Q: What does PBE+D3(BJ) give for Cs$_6$PAs [P$\bar{6}$m2]?
A: The energy of formation is -0.21 eV/atom.

Task: estimate the HSE06 result for tin dioxide [I$\bar{4}$2d].
Answer: calculated smallest direct gap 3.922 eV
Measurements on SnO2 (P42/mnm) find a band gap of 3.5 eV (n-type electrode).

Task: estimate the PBEsol result for PdNiSi2 [Pmc21] (+2% biaxial strain in the (100) plane).
Answer: volume 13.2 Å³/atom

Q: What does SevenNet-l3i5 (machine-learned potential) give for body-centered cubic ruthenium (remark: doubtful: the cell is unstable against strain in DFT)?
A: The bulk modulus is 274 GPa.
Experiment gives Ru (hcp, P63/mmc) a bulk modulus of 320.8 GPa.

Q: What does PBE+D2 give for WC-type molybdenum mononitride (remark: doubtful: it includes the strain energy of another functional's geometry)?
A: The energy of formation is -0.44 eV/atom.
In the lab, MoN (phase not stated) shows a formation enthalpy of -17 kcal/mol, or -0.369 eV/atom.

Task: estimate the PBE+D3 result for 4H-silicon carbide ((0001) biaxial strain, ε = +3%).
Answer: hole mass (harmonic mean over directions) 0.523 m_e
Experiment gives unstrained SiC (4H, P63mc) a hole mass of 1 m_e (300 K).

Q: What does PBE give for CoNiCu [I4mm]?
A: The energy of formation is 0.06 eV/atom.

Q: What does PBE give for rhodium silicide [P2$_1$/c] ((100) biaxial strain, ε = -1%)?
A: The longest distance from Si to its first shell of neighbours is 2.825 Å and the strain normal to the (100) plane is 0.823 %.

Task: estimate the LDA result for Sn$_4$C$_3$Ge [P3m1] (+1.5% axial strain in the [0001] direction).
Answer: density of states within about 0.2 eV of the Fermi level 0.268 states/eV per atom

Task: estimate the TPSS result for TiHfSi$_2$ [Pmm2] (lattice parameters set to TiTaSi$_2$ values).
Answer: calculated band gap 0.00 eV

Q: What does MACE-MPA-0 (machine-learned potential) give for Na$_2$TaNbO$_6$ [R3]?
A: The volume is 12.4 Å³/atom.

Task: estimate the PET-OMat-S (machine-learned potential) result for PdSi [Pmmn].
Answer: volume 14.4 Å³/atom
In the lab, PdSi (Pnma) shows a volume of 14.51 Å³/atom (diffraction).